{"formula": "FeIrNi2", "sg": "Pmm2", "case": "uniaxial [010] strain of +1%", "xc": "DFT-PBE", "volume [A^3/atom]": 12}
{"formula": "niobium dioxide (NbO2)", "sg": "R3m", "xc": "PBE+D3(BJ)", "volume [A^3/atom]": 12, "experimental value": "NbO2 (I41/a): volume = 11.72 Å³/atom (diffraction)"}
{"formula": "Sn3PbGe4Si4", "sg": "Cm", "case": "uniaxial [010] strain of -0.5%", "xc": "rev-vdW-DF2", "electronic density of states near the Fermi level (within about 0.4 eV) [states/eV per atom]": 0.065}
{"formula": "ZrSnS4", "case": "sheet, +3% uniaxial strain in its plane, at right angles to a shortest lattice vector, other dimensions held", "xc": "DFT-PBEsol", "average nearest-neighbour interatomic distance [Å]": 2.547, "distance between the outermost atomic planes [Å]": 2.874, "distance from zirconium to the closest atom in its first coordination shell [Å]": 2.545, "distance from zirconium to the furthest atom in its first coordination sphere [Å]": 2.641}